Simulation summary

r2SCAN+rVV10 gives Y$_2$Ge$_2$O$_7$(101) [P2$_1$/m] a VBM depth below vacuum of 7.1 eV.
r2SCAN gives ordered Mg$_{0.4}$Zn$_{0.6}$Se$_{0.2}$S$_{0.8}$ [Cm] an E$_{form}$ of -1.2 eV per atom.
r2SCANh predicts that Mg7CdZn16S24 [Pm] has a volume per atom of 21 Å³/atom.
HSE06 predicts that HoInS$_2$ (holmium indium sulfide) [R$\bar{3}$m] (remark: without spin-orbit coupling) has a hole Fermi surface complexity factor (HSE06) of 1.3, a minimum effective mass of holes over all directions at the HSE06 level of 0.15 m0, a largest principal hole effective mass (HSE06) of 0.55 m0, a smallest HSE06 direct gap between the top two valence bands near the band edge of 1.67 eV, an assured HSE06 complexity factor for holes of 1.3 and an assured DOS mass m$_d$* for holes from HSE06 of 0.35 m0.
r2SCAN+rVV10 predicts that interstitial O in ordered Mg$_{0.2}$Zn$_{0.8}$Te [P3m1] has an E$_{bind}$ (single O interstitial) of 1.39 eV, an effective volume of one added oxygen atom of 1.3 Å³ and an O-induced change in net cell magnetic moment (one atom added) of 0.00 μB.
Experimentally, LuBi2O4Br (P4/mmm) has a volume of 16.82 Å³/atom (diffraction). r2SCAN gives LuBi2O4Br [P4/mmm] a volume per atom of 17 Å³/atom.
r2SCAN0 gives Cs$_{24}$SrPr$_7$O$_{24}$ (cesium strontium praseodymium oxide) [Cm] an E$_{form}$ of -1.9 eV per atom.
r2SCAN predicts that LaFe$_9$Ga$_4$C (lanthanum iron gallium carbide) [I4/mcm] has an elongation of the Wulff shape of 1, a flatness of the equilibrium crystal shape of 1.16, a surface energy weighted by Wulff facet area fractions of 1.86 J/m^2, a 5 nm particle formation energy of 0.017 eV per atom and a sphericity of the Wulff shape of 0.98.
r2SCAN+rVV10 gives hexagonal GeSb4Te7 [P-3m1] an incompressibility of 34 GPa.
r2SCAN gives Nd$_5$Ge$_3$N [P6$_3$/mcm] an E$_{form}$ of -1.1 eV per atom.
r2SCAN+rVV10 gives the (001) surface of TbTeI [Pmmn] (remark: 4f levels left out) a VBM depth below vacuum of 5.9 eV.
r2SCAN+rVV10 gives Hf$_3$GeO$_8$ [I$\bar{4}$2m] a proportion of the equilibrium crystal habit covered by {001} faces of 12 %.
r2SCAN+U gives Co8AlB15O32 [P1] an E$_{form}$ of -2.3 eV per atom.
r2SCAN predicts that the Cr-Mn-Ni-Al compound CrMn$_8$Ni$_9$Al$_{18}$ [C2/m] has an incompressibility of 121 GPa.
r2SCAN gives HfRh$_3$B (hafnium rhodium boride) [Pm$\bar{3}$m] an incompressibility of 243 GPa.
r2SCAN predicts that ζ-Ti$_4$N$_3$ (spin polarisation off) has an E$_{form}$ of -1.7 eV per atom.
PBEsol gives a dilute solid solution of manganese in trigonal V$_6$C$_5$ a solution energy of Mn on the V site of 0.39 eV, a solution energy of Mn on the V site at saturation of 0.59 eV and a misfit volume of substitutional manganese on the vanadium sublattice of -1.0 Å³.
HSE06 predicts that Ga(NO2)(NO3)4 [I-4] has a calculated energy gap of 3.8 eV.
r2SCAN predicts that the (110) facet of Ni-Pd-Al compound NiPdAl$_2$ [P4/mmm] (spin polarisation off) has a surface energy per unit area of 1.6 J/m^2.
r2SCAN gives Sr6YRh(BO3)6 [R-3] a G-modulus of 48 GPa and a Young's modulus of 123 GPa.
the study of doping limits (r2SCAN, against HSE06's band edges) predicts that Ba4ZrN4 [P-1] has an E$_{CBM}$ − E$_{pin}$ for n-type doping of 0.17 eV, a p-type doping limit relative to the valence band maximum of 0.73 eV and a larger of the doping-limit offsets E$_C$ − E$_{lim}$(n) and E$_{lim}$(p) − E$_V$ of 0.73 eV.
r2SCAN predicts that Ti2CuSb3 [P-4m2] has a crystallographic density D$_x$ of 7.35 g/cm^3, a decomposition energy (negative if stable) of 71 meV per atom, a crystal binding energy relative to isolated atoms of 3.81 eV per atom and a N(E$_F$) of 0.61 per eV per atom.
When PdSb2 (Pa-3) is measured, the density is 8.625 g/cm³ (pyrite, 298 K). r2SCAN gives pyrite-type PdSb$_2$ a crystallographic density D$_x$ of 8.37 g/cm^3, a decomposition energy (negative if stable) of -41 meV per atom, a crystal binding energy relative to isolated atoms of 3.41 eV per atom and a N(E$_F$) of 0.29 per eV per atom.
r2SCAN predicts that the (001) surface of AgCuAl2S4 [I-42m] has a surface energy per unit area of 0.6 J/m^2.